Calculated properties

| compound | space group | system | method | remark | result | experiment |
|---|---|---|---|---|---|---|
| YTaN2O(010) slab | Pmc2_1 | 6.1 Å thick layer | HSE06 hybrid DFT | - | computed lowest direct bandgap 2.987 eV | bulk YTaN2O (alloy, Pnma): band gap 2.1 eV (diffuse reflectance) |
| Sr2Cu2ZnO2S2(100) slab | I4/mmm | 6.0 Å thick layer | HSE06 hybrid DFT | - | ionization energy 4.46 eV | - |
| GeO | Imm2 | sheet, 2 layers | MVS | - | CBM depth below vacuum 3.28 eV | - |
| Fe4Pt3Ni(110) slab | P4/mmm | 9.4 Å thick layer | HSE06 hybrid DFT | doubtful: it includes the strain energy of another functional's geometry | specific surface energy 2.04 J m-2 | - |
| In2SeS | Imm2 | neutral In vacancy (site 1 of 4), 32-atom cell, from the pure elements | DFT-LDA | doubtful: it includes the strain energy of another functional's geometry | formation enthalpy 2.71 eV | - |
| TaMn2Si | Fm-3m | neutral Ta-site vacancy, pure-element reservoirs, 32-atom supercell | SOGGA | doubtful: it includes the strain energy of another functional's geometry | formation enthalpy 2.98 eV | - |
| ordered Mg0.25Cd0.5Zn0.25Te0.25S0.75 | Cm | - | r2SCAN meta-GGA | - | ΔH_f -0.91 eV per atom | - |
| ScRh2CoB | P4/mmm | Mn dopant on a Rh site, 1 out of 12 | DFT (PBEsol) | - | near-Fermi-level density of states (DOS, window half-width ≈ 0.4 eV) 0.576 states/eV per atom; spin polarization near E_F -38.65 %; total magnetic moment per cell 7.622 μB; maximum spin magnetic moment on a single atom 2.219 μB | - |
| MnAl5 | P-62m | neutral O interstitial, 36-atom cell, Mn-rich | BEEF-vdW | doubtful: it includes the strain energy of another functional's geometry | formation enthalpy -2.02 eV | - |
| Zr6PS9Te2 | - | sheet, far pair | AM05 | - | CBM depth below vacuum 4.88 eV | - |
| TaPtGe | Pnma | - | r2SCAN meta-GGA | - | ΔH_f -0.44 eV per atom | - |
| YScAsTe | R3m | - | optPBE-vdW | doubtful: it includes the strain energy of another functional's geometry | ΔH_f -1.42 eV per atom | - |
| SrCuBi(11-20) slab | P-6m2 | 4.5 Å thick layer | r2SCAN meta-GGA | - | CBM depth below vacuum 2.79 eV | - |
| ZrCuGe(001) slab | Pnma | 11.0 Å thick layer | r2SCAN meta-GGA | - | mean distance to the closest neighbouring atom 2.566 Å; geometric slab thickness excluding atomic radii 9.972 Å; minimum atomic pair distance r_min 2.433 Å | - |
| Mg6RhAg2 | P-3m1 | - | r2SCAN meta-GGA | - | unit cell dimension a 4.667 Å; lattice constant c 8.748 Å; crystal density 4.673 g/cc; mean distance to the closest neighbouring atom 2.740 Å; minimum atomic pair distance r_min 2.619 Å | - |
| Ta5VCN5 | P3m1 | neutral C-site vacancy, 48-atom supercell | DFT (PBEsol) | - | near-Fermi-level density of states (DOS, window half-width ≈ 0.4 eV) 0.250 states/eV per atom | - |
| Ti8C5 | R-3m | Rh dopant on a Ti site (3-fold site), 1 out of 16 | r2SCAN+SOC | - | energy of substitution 1.09 eV | - |
| Sc3GaO | Pm-3m | neutral Ga-on-Sc antisite, 40-atom supercell | v2-sregTM | - | near-Fermi-level density of states (DOS, window half-width ≈ 0.4 eV) 0.630 states/eV per atom | - |
| ZrNbAlC | P-6m2 | (11-20) surface, 6.3 Å film | HSE06 hybrid DFT | - | computed band gap E_g 0.00 eV | - |
| Mg9LaSc2 | C2/m | neutral Sc-site vacancy, 36-atom supercell | r2SCAN meta-GGA | - | mean radial displacement of the defect's first coordination shell (positive outward) 0.051 Å; maximum host-atom displacement 0.121 Å | - |
| ordered Mg0.25Zn0.75Se0.75Te0.25(11-20) slab | P3m1 | 4.1 Å thick layer | r2SCAN meta-GGA | - | CBM depth below vacuum 2.94 eV | - |
| CsRbKCdF5 | Imm2 | - | DFT-LDA | - | V/N 18.2 Å^3/atom | - |
| Bi3SbSe3 | P2_1/m | As dopant on a Bi site (next to 1 Sb and 5 Se), 1 out of 12 | DFT (PBEsol) | - | energy of substitution 0.73 eV | - |
| Ni7As2Te | I4/mmm | Zn dopant on a Ni site (12-fold site), 14.3% Zn-doped | DFT-LDA | - | near-Fermi-level density of states (DOS, window half-width ≈ 0.4 eV) 0.726 states/eV per atom | - |